DFT results

Zn2GeSiN4 (Pm, no. 6), neutral Si-on-Ge antisite defect, 32-atom cell | HSE06 | computed widest DOS gap near the Fermi level EF 2.234 eV | computed HOMO-LUMO energy gap ΔEHL 2.234 eV
BaAgAuS2 (C2/m, no. 12), neutral missing Ag atom, 30-atom cell | r²SCAN | computed widest DOS gap near the Fermi level EF 1.431 eV | computed HOMO-LUMO energy gap ΔEHL 0.000 eV
Ga2AlN3 (Pm, no. 6), neutral missing N atom (site 4 of 6), 48-atom cell | HSE06 | computed widest DOS gap near the Fermi level EF 2.387 eV | computed HOMO-LUMO energy gap ΔEHL 0.637 eV | net spin magnetisation per cell 1 μ_B | maximum local spin moment 0.098 μ_B [measured: Ga2AlN3 (alloy, P63mc): band gap = 4.09 eV (film, photoluminescence peak)]
α-V2O5 (Pmmn), As substituting for O (1-fold site), 1 in 20 | HSE06 (remark: doubtful) | computed widest DOS gap near the Fermi level EF 0.958 eV [measured: undoped V2O5 (orthorhombic Pmmn): optical gap = 2.11 eV (powder, 300 K, UV-vis diffuse reflectance)]
Zn7S4Se3 (Cm), neutral S vacancy (site 4 of 4), 28-atom cell | DD-RSH-CAM | computed widest DOS gap near the Fermi level EF 2.696 eV | computed HOMO-LUMO energy gap ΔEHL 2.696 eV
orthorhombic BeSiN2 (Pna21, no. 33), Sb on the Be site, 1 in 8 | r²SCAN | computed widest DOS gap near the Fermi level EF 2.145 eV | computed HOMO-LUMO energy gap ΔEHL 0.398 eV
Sn3Si5Ge8 (I-4) | HSE06 | computed widest DOS gap near the Fermi level EF 0.949 eV | computed HOMO-LUMO energy gap ΔEHL 0.949 eV
InGa3P2Sb2 (P-4m2, no. 115), B on the Ga site (next to 4 Sb), 1 in 12 | HSE06 | computed widest DOS gap near the Fermi level EF 0.794 eV | computed HOMO-LUMO energy gap ΔEHL 0.794 eV